[r²SCAN+rVV10] O4 Pt1 W1 (space group Cmm2): E_form = -1.5 eV atom⁻¹
[r²SCAN+rVV10] In1 S3 Sc1 (space group R-3): theoretical Kane energy at the minimum direct band gap = 0.30 eV, theoretical energy of the absorption threshold above the fundamental gap = 0.29 eV
[GW (G₀W₀@r²SCAN)] chalcopyrite CdSiAs2, start: r²SCAN: theoretical band gap = 1.6 eV [expt.: band gap 1.55 eV]
[r²SCAN, at 300 K with vibrations] Br2 K4 O1 (space group I4/mmm): r2SCAN volume at 300 K including vibrational effects = 32.36 Å3/atom [expt.: volume 31.25 Å³/atom (diffraction)]
[DFT-HSE06] Hf1 Li1 N1 O1 (space group Pmmn): theoretical band gap = 3.1 eV
[r²SCAN+rVV10] CsYHgTe3 (space group Cmcm): E_form = -1.2 eV atom⁻¹
[DFT-r2SCAN] alpha-SrTa2O6: static dielectric constant = 46 [expt.: SrTa2O6 (phase not stated): static permittivity 110]
[r²SCAN+rVV10] Cl4 H3 K1 (space group R3m): E_form = -1.0 eV atom⁻¹
[DFT-PBEsol] Ge1 O4 Ti1 (space group P2/c): E_form = -2.4 eV atom⁻¹
[DFT-r2SCAN] CaHg5Zn2 (space group Immm): theoretical band gap = 0.0 eV
[r²SCAN+rVV10] Na4 Se4 Sn1 (space group P-421c): V/N = 26 Å3/atom
[DFT-r2SCAN] LiFe2Ir2P12 (space group C2/m): theoretical band gap = 0.0 eV
[DFT-r2SCAN] HfTa3C4 (space group Pm-3m): E_form = -0.8 eV atom⁻¹
[r²SCAN+rVV10, from the optical spectrum] As1 Ba1 Mg1 Sb1 (space group I4/mmm): conduction-electron plasma energy = 3.14 eV
[DFT-r2SCAN] C2 Pd1 Ti3 (space group P63/mmc): highest Γ-point phonon frequency without LO–TO splitting = 656 cm⁻¹, lowest optical phonon frequency = 43 cm⁻¹, phonon ω_rms = 384 cm⁻¹
[r²SCAN+rVV10] rock-salt ScN (space group Fm-3m): largest principal effective mass of holes = 0.42 m_e, splitting between the top two valence bands at the VBM = 0.00 eV, minimum interband spacing to the next-higher band over near-edge electron states = 4.73 eV, minimum energy spacing between the highest and second-highest valence bands near the band edge = 0.00 eV, limited electron DOS mass = 0.73 m_e